Simulation summary

Calculations on BiIn2ScTe6 [Cm] with r²SCAN+D3(BJ) yield a calculated smallest direct gap of 0.904 eV.

With HSEsol, we obtain for Pb₃MgS₄ [Pmm2] a calculated smallest direct gap of 0.919 eV.

Calculations on Sc₃Ag₃Te₂Se₄ [C2/m] (+2.25% shear deformation between [001] and [010]) with HSE06 yield a calculated smallest direct gap of 1.804 eV, an energy relative to the unstrained cell of 0.403 meV/atom and a shear stress of 0.244 GPa.

Calculations on wurtzite InP [P63mc] with PBEsol yield a calculated smallest direct gap of 0.659 eV. In the lab, InP (P63mc) shows a band gap of 1.42 eV (nanostructure, 300 K, photoluminescence).

Calculations on 1T-PtS₂ [P3̄m1] (+3% biaxial strain parallel to (101̄0)) with LMBJ yield a calculated smallest direct gap of 1.419 eV.

Calculations on BeSe₂ [Pnnm] (at a pressure of 2 GPa) with rMS-RPBEl yield a calculated smallest direct gap of 0.727 eV.

With HSE06, we obtain for Ca₂Ta₂O₇ [C2/m] a calculated smallest direct gap of 6.375 eV.

With HISS, we obtain for Ca4SbBr5 [C2/m] (+1.5% uniaxial strain along [010]) a calculated smallest direct gap of 2.571 eV.

Calculations on Ga₂InAs₃ [Cmc2₁] with HSE06 yield a calculated smallest direct gap of 0.866 eV.

Calculations on C₁₀H₇F₂N₃O [P1̄] (at a pressure of 0.5 GPa) with MGGAC yield a calculated smallest direct gap of 3.864 eV.

Calculations on TiPt₂S₅Se [Cm] (+1.5% strain along the [100] axis, no transverse cell relaxation) with rev-vdW-DF2 yield a calculated smallest direct gap of 0.625 eV.

Calculations on Al₂Se₃ [Pna2₁] with HSE06 yield a calculated smallest direct gap of 1.874 eV. When Al2Se3 (wurtzite, P63mc) is measured, the band gap is 3.1 eV (298 K).

Calculations on NaLiZnTe2 [P3m1] (+3% biaxial strain in the (0001) plane, other dimensions held) with ωB97X yield a calculated smallest direct gap of 5.579 eV.

Calculations on Rb₃NbO₄ [I4̄2m] (+3% biaxial strain parallel to (100)) with AM05 yield a calculated smallest direct gap of 3.392 eV.

Calculations on zinc-blende CdSe [F-43m] with GW (G0W0@PBEsol) yield a calculated smallest direct gap of 1.255 eV. As measured, it has a band gap of 1.7 eV (zincblende, 300 K).

With HSE06+D3(BJ), we obtain for LaHBrI [P3m1] (keeping the LuHBrI lattice) a calculated smallest direct gap of 3.484 eV.